Computed values

Formula, Symmetry, System, experiment, Theory, Remark, Result
Cd3PbS2Te2, R3m, -, -, HISS+SOC, -, cell volume per atom 32 Å³ per atom
Nb2Co3Zn2, R-3m, spin-restricted, -, r2SCAN, -, spectral reflectance at 589 nm 50.23 %; real part of the complex refractive index at 589 nm 3.891; optical constant k at λ = 589 nm 2.712; real part of the complex refractive index at 193 nm 1.105; optical constant k at λ = 193 nm 2.524
YSc2As3, I4/mmm, -, -, r2SCAN, -, electronic DOS in a window of about ±0.2 eV centered on the Fermi energy 0.093 states/eV per atom; isotropic shear modulus μ (Hill approximation) 57.97 GPa; E_VRH 142.2 GPa; c11 159.7 GPa; c12 67.12 GPa; c13 32.11 GPa
Hf2Al2NbN5, R-3m, -, -, PBEsol, -, heat of formation -1.4 eV per atom
Fe2Pd3Ni, C2/m, -, -, r2SCAN, -, magnetization M 1.4 μ_B/atom
ordered SrAgP0.5Sb0.5, P-6m2, 1 GPa, -, MACE-MPA-0 (machine-learned potential), -, cell volume per atom 26 Å³ per atom
W3Te4, P63/m, -, -, r2SCAN, -, cell volume per atom 25 Å³ per atom
B2 W0.5Mo0.5, -, -, -, LDA, -, electronic DOS in a window of about ±0.2 eV centered on the Fermi energy 0.521 states/eV per atom; mean Fermi speed 6.566 10⁵ m/s
Ir7Ge2Si2, P3m1, -, -, PBEsol, -, cell volume per atom 15 Å³ per atom
InAl11O17, P63/mmc, -, -, r2SCAN, without LO-TO splitting, highest Γ-point phonon frequency 1044 cm-1
Rb3NiH6, Fm-3m, -, -, N12, without LO-TO splitting, highest Γ-point phonon frequency 1612 cm-1
CoRh4Ni2Cu, P4mm, in the unit cell of CoPt4Ni2Cu, -, PBEsol, -, electronic DOS in a window of about ±0.2 eV centered on the Fermi energy 1.602 states/eV per atom; electron spin polarization in an energy window around E_F 1.90 %; isotropic shear modulus μ (Hill approximation) 83.93 GPa; E_VRH 216.3 GPa; c11 281.3 GPa; c12 89.32 GPa
MgCo2, Fd-3m, spin arrangement: tetrahedral, -, PBEsol, -, magnetization M 0.0 μ_B/atom
HfNi2Ru4Zn, Amm2, (001) in-plane biaxial strain of -2.25%, -, HSEsol, -, electronic DOS in a window of about ±0.2 eV centered on the Fermi energy 0.619 states/eV per atom; elastic strain energy 14.60 meV atom⁻¹; mean in-plane stress (negative in compression) -8.253 GPa
BaZrN2, P4/nmm, [001] axis strained uniaxially by -1.5%, "unstrained BaZrN2 (P4/nmm): smallest direct gap = 1.99 eV (298 K, diffuse reflectance)", PBEsol, -, calculated direct band gap 0.903 eV
C9H6FNO3Te, P-1, -, -, rVV10, -, isotropic shear modulus μ (Hill approximation) 6.57 GPa; E_VRH 17.29 GPa; Poisson's ratio (Voigt–Reuss–Hill average) 0.316
C4HN5, P21/c, (010) in-plane biaxial strain of +2.4%, -, r²SCAN+D3(BJ), -, calculated direct band gap 4.333 eV
calcium metagermanate wollastonite, -, (001) in-plane biaxial strain of +1.6%, -, r2SCAN, -, electron band mass 0.45 m₀
Mo2SnB, R3m, -, -, PET-OMat-S (machine-learned potential), -, softest optical mode frequency at q = 0 (negative if unstable) 103.8 cm-1
MoNi2Ga, P4/mmm, -, -, LDA, -, electronic DOS in a window of about ±0.2 eV centered on the Fermi energy 0.814 states/eV per atom; mean Fermi speed 3.757 10⁵ m/s
As2Ir2O7, Fd-3m, -, -, BLYP, -, electronic DOS in a window of about ±0.4 eV centered on the Fermi energy 0.335 states/eV per atom
Am (americium), I4/mmm, -, "Am (P63/mmc): band gap = 0 eV (a metal, no gap)", LDA, -, calculated E_g 0.0 eV
L12 PtNi3, Pm-3m, -1% biaxial strain in the (111) plane, -, TM, -, electronic DOS in a window of about ±0.2 eV centered on the Fermi energy 1.369 states/eV per atom; mean Fermi speed 2.745 10⁵ m/s; electron spin polarization in an energy window around E_F -67.31 %; largest local spin magnetic moment μ_spin 0.753 μB; elastic strain energy 3.921 meV atom⁻¹; mean in-plane stress (negative in compression) -5.038 GPa
Hg5Se4Te, R3m, -, -, AM05, doubtful: it includes the strain energy of another functional's geometry, heat of formation -0.3 eV per atom
MnFe3Co3Pt, P4mm, -, -, PBEsol+DMFT, not the ground state, largest lasting magnetic moment of any d shell in the paramagnetic regime 3.248 μB; maximum instantaneous local moment of a d shell 3.489 μB
C6H10Cl4N4Ni, P-1, -, -, PBEsol+DMFT, -, calculated E_g 3.0 eV
ordered Hg0.4Zn0.6Se0.8Te0.2, R3m, 4 GPa, -, PBEsol, -, cell volume per atom 25 Å³ per atom
BaMnSb2O8, C2/m, in the unit cell of BaMnAs2O8, -, r2SCAN, -, largest local spin magnetic moment μ_spin 2.775 μB
CH4N2Se, Pmc21, "+1.8% shear, axes [100] and [001]", -, EV93, -, electron band mass 2.56 m₀
Sc3CoPt2, P4/mmm, -, -, r²SCAN+SOC, -, electronic DOS in a window of about ±0.2 eV centered on the Fermi energy 0.418 states/eV per atom; largest local spin magnetic moment μ_spin 1.401 μB; maximum absolute local orbital moment 0.043 μB
Ca4Zr3O10, I4/mmm, 6 GPa, -, HSE06, -, dilatation ΔV/V -3.582 %
Lu2SSe2, C2/m, Immm order, -, HSE06, -, calculated E_g 1.8 eV